{"formula": "In4N3P", "sg": "P3m1", "case": "neutral In vacancy (site 2 of 4), 32-atom cell", "xc": "r2SCAN meta-GGA", "remark": "doubtful: the result may have an error that comes from the set-up or the analysis", "mean outward displacement of first-shell atoms from the defect site [Å]": 0.191}
{"formula": "rhombohedral Ni2AuSn4", "sg": "No. 166", "case": "neutral Sn-on-Ni antisite, 28-atom cell, from the pure elements", "xc": "DFT (PBEsol)", "E_f [eV]": 2.29}
{"formula": "TiNi2Al5", "case": "(100) film, about 8 Å thick (on the ordered crystal's own axes), with Si for the outermost Al", "xc": "r2SCAN meta-GGA", "average DOS within approximately ±0.2 eV of the Fermi level [states/eV per atom]": 0.475}
{"formula": "Cd2Zn3Hg3S6Se2", "sg": "P1", "xc": "HSE06 hybrid DFT", "remark": "doubtful: it includes the strain energy of another functional's geometry", "ΔEf [eV atom⁻¹]": -0.60}
{"formula": "CaMgZn2Se4", "sg": "Amm2", "xc": "HSE06 hybrid DFT", "density ρ [g/cm^3]": 3.774, "average distance from each atom to its closest neighbor [Å]": 2.525, "a-axis lattice constant [Å]": 4.213, "length of lattice vector b [Å]": 10.01, "c [Å]": 10.66, "mean bond length at the Mg site for 4-fold coordination [Å]": 2.609}
{"formula": "ScZnVO4", "sg": "Imma", "case": "neutral Sc-on-Zn antisite, 28-atom cell", "xc": "r2SCAN meta-GGA", "mean outward displacement of first-shell atoms from the defect site [Å]": 0.004, "maximum change in position of a host atom [Å]": 0.071}
{"formula": "trigonal Zr2TiS2Se4", "sg": "No. 156", "case": "neutral Se vacancy defect (site 2 of 4), 36-atom cell, from the pure elements", "xc": "rVV10", "E_f [eV]": 3.28}
{"formula": "monoclinic YTlP2Se6", "sg": "No. 4", "xc": "r2SCAN meta-GGA", "a-axis lattice constant [Å]": 6.815, "length of lattice vector b [Å]": 7.611, "c [Å]": 10.38, "conventional unit cell angle β [°]": 91.37, "experiment": "a = 6.767, b = 7.544, c = 10.218 Å (single crystal, single-crystal X-ray diffraction, on the paper's own axes)"}
{"formula": "rhombohedral BaRhF6", "sg": "No. 166", "case": "O atom occupying a F lattice site, 5.56% O", "xc": "r2SCAN meta-GGA", "total spin moment ms of the cell [Bohr magnetons]": 4, "maximum local spin moment [Bohr magnetons]": 0.807}
{"formula": "Ba3SrPt2O9", "sg": "P-3m1", "case": "K substituting for Ba (9-fold site), 1 in 6", "xc": "BEEF-vdW", "average DOS within approximately ±0.4 eV of the Fermi level [states/eV per atom]": 0.693}
{"formula": "orthorhombic ordered Cd0.25Zn0.75S0.25Te0.75", "sg": "No. 25", "case": "neutral Cd vacancy defect, 32-atom cell, from the pure elements", "xc": "DFT-LDA", "remark": "doubtful: it includes the strain energy of another functional's geometry", "E_f [eV]": 2.24}
{"formula": "tetragonal ordered Hf0.25Zr0.25Ti0.5N", "sg": "No. 123", "case": "Ge atom occupying a Ti lattice site, 1 in 8", "xc": "HSE06 hybrid DFT", "average DOS within approximately ±0.4 eV of the Fermi level [states/eV per atom]": 0.313}
{"formula": "monoclinic In2Ga4PAs5", "sg": "No. 8", "xc": "r2SCAN meta-GGA", "calculated largest Eg near the Fermi energy [eV]": 0.696, "calculated energy gap between occupied and unoccupied states [eV]": 0.696}
{"formula": "monoclinic Y2ScAlO6", "sg": "No. 14", "xc": "r2SCAN meta-GGA", "calculated largest Eg near the Fermi energy [eV]": 5.094, "calculated energy gap between occupied and unoccupied states [eV]": 5.094}
{"formula": "monoclinic Sr4CdCuP2As2", "sg": "No. 8", "xc": "HSE06 hybrid DFT", "remark": "doubtful: it includes the strain energy of another functional's geometry", "ΔEf [eV atom⁻¹]": -0.95}
{"formula": "HfCrP", "case": "(001) film, about 8 Å thick, with Zr for the outermost Hf", "xc": "r2SCAN meta-GGA", "workfunction [eV]": 3.74}
{"formula": "SrAg5Se4", "sg": "Immm", "case": "neutral Se vacancy (4-fold site), 30-atom cell", "xc": "DFT (PBEsol)", "mean outward displacement of first-shell atoms from the defect site [Å]": 0.000, "maximum change in position of a host atom [Å]": 0.865}
{"formula": "La2NTe", "sg": "P4/nmm", "case": "(001) surface, 9.3 Å film", "xc": "MACE-MPA-0 (machine-learned potential)", "specific surface energy [J m-2]": 0.16}
{"formula": "half-Heusler ErAuSn", "xc": "DFT (PBEsol)", "volume [A^3/atom]": 24.6, "experiment": "volume 24.02 Å³/atom (diffraction)"}
{"formula": "monoclinic Ga5AlNP5", "sg": "No. 6", "case": "neutral P-on-Ga antisite (site 1 of 5), 24-atom cell", "xc": "r2SCAN meta-GGA", "remark": "doubtful: the result may have an error that comes from the set-up or the analysis", "mean outward displacement of first-shell atoms from the defect site [Å]": -0.142}
{"formula": "triclinic La5InSc2O12", "sg": "No. 1", "xc": "r2SCAN meta-GGA", "electron effective mass [m_0]": 0.63}
{"formula": "cubic AuZn", "sg": "No. 198", "case": "(001) surface plane, 5.0 Å film", "xc": "vdW-DF3-opt1", "workfunction [eV]": 4.87}
{"formula": "CaPd2InGa", "case": "thin (100)-oriented layer, about 9 Å thick (on the ordered crystal's own axes), with Sn for the outermost Ga", "xc": "HSE12", "average DOS within approximately ±0.2 eV of the Fermi level [states/eV per atom]": 0.425}
{"formula": "Ta4VPd", "sg": "Amm2", "xc": "r2SCAN meta-GGA", "mean bond length at the Ta site for 8-fold coordination [Å]": 2.796}
{"formula": "cubic Rh7Pd", "sg": "No. 225", "case": "Ag atom occupying a Pd lattice site, 1 in 4", "xc": "r2SCAN meta-GGA", "average DOS within approximately ±0.4 eV of the Fermi level [states/eV per atom]": 1.478}
{"formula": "hexagonal Ti5Co", "sg": "No. 194", "case": "(10-10) surface plane, 14.1 Å film", "xc": "HSE06 hybrid DFT", "remark": "doubtful: it includes the strain energy of another functional's geometry", "specific surface energy [J m-2]": 1.80}
{"formula": "hexagonal Ba5Ga2Al3Sn", "sg": "No. 187", "case": "neutral Ga-on-Sn antisite, 44-atom cell, from the pure elements", "xc": "r2SCAN+SOC", "remark": "doubtful: it includes the strain energy of another functional's geometry", "E_f [eV]": 1.48}
{"formula": "monoclinic ordered CuIn0.75Ga0.25O2", "sg": "No. 10", "xc": "MS0", "calculated largest Eg near the Fermi energy [eV]": 0.582, "calculated energy gap between occupied and unoccupied states [eV]": 0.582}
{"formula": "tetragonal RuPdGa2", "sg": "No. 123", "case": "(110) surface plane, 4.3 Å film", "xc": "HSEsol", "workfunction [eV]": 4.91}
{"formula": "monoclinic Cu4In", "sg": "No. 15", "case": "Mg atom occupying an In lattice site, 1 in 6", "xc": "r2SCAN+D3(BJ)-ATM", "average DOS within approximately ±0.4 eV of the Fermi level [states/eV per atom]": 0.283}
{"formula": "triclinic ordered CuIn0.5Al0.5S1.5Se0.5", "sg": "No. 1", "case": "Mn atom occupying a Cu lattice site (site 1 of 2), 1 in 8", "xc": "DFT-LDA", "remark": "doubtful: the moment doesn't fit the electron count, so bands are partly filled on this k-mesh", "total spin moment ms of the cell [Bohr magnetons]": 4.349, "maximum local spin moment [Bohr magnetons]": 4.401}
{"formula": "orthorhombic Cs2HgBr", "sg": "No. 63", "xc": "DFT (PBEsol)", "ΔEf [eV atom⁻¹]": -1.03}